{"formula": "cubic Laves phase YRh2", "xc": "LDA", "near-Fermi-level density of states (DOS, window half-width ≈ 0.2 eV) [states/eV per atom]": 0.536}
{"formula": "intermetallic AgAl3", "sg": "Cmmm", "case": "at the lattice parameters of CuAl3", "xc": "PBEsol", "near-Fermi-level density of states (DOS, window half-width ≈ 0.2 eV) [states/eV per atom]": 0.343}
{"formula": "Mg2STe", "sg": "P-4m2", "xc": "PBEsol", "remark": "without LO-TO splitting", "ω_max(Γ) [cm⁻¹]": 303}
{"formula": "anatase titanium(IV) oxide", "sg": "I4_1/amd", "case": "under an applied pressure of 5 GPa", "xc": "PBEsol", "remark": "without LO-TO splitting", "ω_max(Γ) [cm⁻¹]": 640, "measured": "TiO2 (anatase, I41/amd) at ambient pressure: highest zone-centre phonon = 639 cm⁻¹ (powder, Raman)"}
{"formula": "MgNiP", "sg": "F-43m", "xc": "PBEsol", "near-Fermi-level density of states (DOS, window half-width ≈ 0.2 eV) [states/eV per atom]": 0.519, "mean Fermi velocity ⟨v_F⟩ [10⁵ m/s]": 5.626, "Voigt–Reuss–Hill shear modulus [GPa]": 40.78, "Young's modulus (Voigt–Reuss–Hill average) [GPa]": 109.6, "C11 [GPa]": 178.6, "C12 [GPa]": 86.36}
{"formula": "rock-salt NaF", "sg": "Fm-3m", "case": "-3% uniaxial strain along [110], other dimensions held", "xc": "GW (G0W0@PBEsol)", "computed band-gap energy [eV]": 10.78, "measured": "unstrained NaF (NaCl structure, Fm-3m): band gap = 11.6 eV"}
{"formula": "CsCl-type YCu", "xc": "r2SCAN", "near-Fermi-level density of states (DOS, window half-width ≈ 0.2 eV) [states/eV per atom]": 0.541, "mean Fermi velocity ⟨v_F⟩ [10⁵ m/s]": 6.388, "Voigt–Reuss–Hill shear modulus [GPa]": 37.32, "Young's modulus (Voigt–Reuss–Hill average) [GPa]": 96.01, "C11 [GPa]": 124.9, "C12 [GPa]": 49.81, "measured": "C11 = 113.4 GPa (300 K, experiment quoted from Morris et al. 2004), C12 = 48.4 GPa (300 K, experiment quoted from Morris et al. 2004)"}
{"formula": "Ta3VC2", "sg": "P3m1", "xc": "r2SCAN", "ΔE_f [eV atom⁻¹]": -0.66}
{"formula": "yttrium osmium silicide (YOs2Si2)", "sg": "I4/mmm", "xc": "r2SCAN", "volume [Å³ per atom]": 16.7}
{"formula": "zirconium titanium nitride (ZrTiN2)", "sg": "R-3m", "xc": "PET-OMAD-S (machine-learned potential)", "C44 [GPa]": 177.5, "Poisson's ratio (Voigt–Reuss–Hill average)": 0.265, "longitudinal sound speed in the polycrystalline material [km/s]": 8.016, "transverse elastic wave velocity in the polycrystal [km/s]": 4.535, "θ_D from the mean sound velocity [K]": 684.9}
{"formula": "tantalum hafnium carbide (TaHf2C3)", "sg": "P-3m1", "xc": "PBEsol", "near-Fermi-level density of states (DOS, window half-width ≈ 0.2 eV) [states/eV per atom]": 0.234, "Voigt–Reuss–Hill shear modulus [GPa]": 213.7, "Young's modulus (Voigt–Reuss–Hill average) [GPa]": 511.3, "C11 [GPa]": 557.1, "C12 [GPa]": 132.7, "C13 [GPa]": 152.8}
{"formula": "rubidium indium telluride (RbInTe2)", "sg": "I4/mcm", "xc": "LDA", "electron band mass [m_e]": 0.27}
{"formula": "AuCu3-type YIn3", "sg": "Pm-3m", "case": "+1.5% biaxial strain in the (001) plane", "xc": "PET-MAD-S 1.6 (machine-learned potential)", "E_strain [meV per atom]": 2.732, "⟨σ_∥⟩ (tension positive) [GPa]": 1.179}
{"formula": "beryllium zinc sulfide (BeZnS2)", "sg": "P3m1", "case": "under uniaxial strain of +2% in the [0001] direction", "xc": "GW (G0W0@PBE)", "computed band-gap energy [eV]": 4.27}
{"formula": "Ti2TaC2N", "sg": "P-3m1", "xc": "LDA", "ΔE_f [eV atom⁻¹]": -1.33}
{"formula": "intermetallic TiNbMo2", "sg": "Fm-3m", "xc": "r2SCAN", "remark": "doubtful", "electron-phonon interaction constant lambda": 0.768}